Calculated properties

- Nb<sub>4</sub>AlC<sub>2</sub> (Cmcm): r²SCAN shear modulus 114 GPa, Young's modulus 291 GPa
- Zr<sub>3</sub>Os<sub>3</sub>GeP<sub>2</sub> (P-62m): r²SCAN shear modulus 114 GPa, Young's modulus 294 GPa
- ordered Hg<sub>0.25</sub>Cd<sub>0.75</sub>Te (I-42m), H interstitial defect (H<sub>i</sub>): the study of a defect (r2SCAN+rVV10, against HSE06's band edges) defect's formation energy in mid-gap, under the growth that favours it 1.71 eV
- PtGe5As2 (P-1), (11-2) surface: r2SCAN+rVV10 surface energy 1.08 J/m2
- Mg2TiSn2Se8 (P212121), (001) surface: r²SCAN surface energy 0.20 J/m2
- Sc<sub>4</sub>In<sub>2</sub>N<sub>3</sub> (R-3m): r²SCAN formation energy -1.56 eV/atom
- Ti<sub>2</sub>InPb (P4/mmm): r²SCAN density 8.57 g/cm³, energy above competing phases 89 meV/atom, cohesive energy 3.74 eV/atom, states at Fermi level 0.47 per eV per atom
- La3NiAlO7 (P63): r²SCAN (remark: the magnetic order is undecided) magnetic moment 0.17 μB/atom
- Ba7LaMnNb15O48 (P1): r²SCAN density 5.53 g/cm³, energy above competing phases 19 meV/atom, cohesive energy 6.61 eV/atom
- KCuSi<sub>10</sub>O<sub>21</sub> (P2/c): r2SCAN+rVV10 volume 13.4 Å³/atom
- Li<sub>4</sub>RhH<sub>4</sub>F (I4/m): r2SCAN+rVV10 magnetic moment 0.00 μB/atom
- NaY<sub>8</sub>Mn<sub>7</sub>O<sub>24</sub> (P-1): r2SCAN+U volume 11.2 Å³/atom
- Dion–Jacobson layered perovskite KCa<sub>2</sub>Nb<sub>3</sub>O<sub>10</sub> (P2<sub>1</sub>/m): r²SCAN volume 13.8 Å³/atom [lab value: volume = 13.85 Å³/atom (diffraction)]
- Ti<sub>2</sub>CuHg (P4/nmm): r²SCAN shear modulus 48 GPa, Young's modulus 127 GPa
- VW<sub>6</sub>MnZn<sub>8</sub>Al<sub>16</sub> (P2/m): r2SCAN+rVV10 bulk modulus 153 GPa
- Ni<sub>8</sub>Al<sub>2</sub>P(116) surface (I4/mmm), no spin: r²SCAN work function 4.92 eV
- BaSO4 (Pnma): G0W0 from r2SCAN (with r2SCAN's spin-orbit coupling added) calculated least direct gap by G0W0 with spin-orbit coupling 9.64 eV, calculated excess of the least direct gap over the band gap by G0W0 with spin-orbit coupling 0.03 eV
- Al<sub>7</sub>Si<sub>28</sub>BC<sub>28</sub>N<sub>8</sub> (P3m1), Sc dopant on a Si site (Sc<sub>Si</sub>): the study of a defect (r2SCAN, along one configuration coordinate) room-temperature width of the acceptor's emission band 0.46 eV, defect's Huang-Rhys factor 5.1
- α-BaZn2As2 (Pnma): r²SCAN density 5.96 g/cm³, energy above competing phases -113 meV/atom
- Al<sub>2</sub>Ti<sub>3</sub>O<sub>2</sub>N<sub>4</sub> (R-3m): r²SCAN bulk modulus 122 GPa
- Cs3Ta18W12Sn2Sb4 (C2/m): r2SCAN+rVV10 magnetic moment 0.00 μB/atom
- AgMg<sub>3</sub>Pd(PO<sub>4</sub>)<sub>3</sub>(110) surface (C2/c): r2SCAN+rVV10 ionization potential 5.09 eV
- CuZr<sub>2</sub>O<sub>5</sub>(100) surface (P-1): r2SCAN+U+rVV10 surface energy 0.47 J/m2
- La<sub>4</sub>Ni<sub>3</sub>IrAl<sub>4</sub> (Pm): r2SCAN+rVV10 shear modulus 33 GPa, Young's modulus 89 GPa
- Rb2BeZnP2 (Pmma), (010) surface: r²SCAN ionization potential 2.82 eV
- Cd5SeS4 (R3m), (11-20) surface: r2SCAN+rVV10 surface energy 0.55 J/m2
- Hf<sub>7</sub>N<sub>7</sub>Te<sub>3</sub> (P-6m2): PBEsol density 10.72 g/cm³, energy above competing phases 64 meV/atom, states at Fermi level 0.18 per eV per atom
- Mg<sub>2</sub>Pd<sub>9</sub>Be<sub>7</sub>(010) surface (Cmmm): RPBE adsorption energy of C by RPBE 4.44 eV, adsorption energy of CH3 by RPBE 1.13 eV, adsorption energy of C less that of CH3 by RPBE 3.31 eV
- Hf2GeAsS4 (P-3m1): HSE06 volume 26.0 Å³/atom
- Tl<sub>2</sub>CdO<sub>2</sub> (R-3m): HSE06 calculated band gap 1.13 eV
- Zr<sub>5</sub>As<sub>3</sub>O(11-22) surface (P6<sub>3</sub>/mcm): PBEsol work function 3.60 eV
- Na<sub>3</sub>LaH<sub>2</sub>O<sub>2</sub> (I4/mmm): an estimate of Ce³⁺'s light (r2SCAN+U ΔSCF and a learned potential's force constants) estimated Stokes shift of Ce³⁺ 0.30 eV, estimated width of each of Ce³⁺'s two emission bands at 300 K 268 meV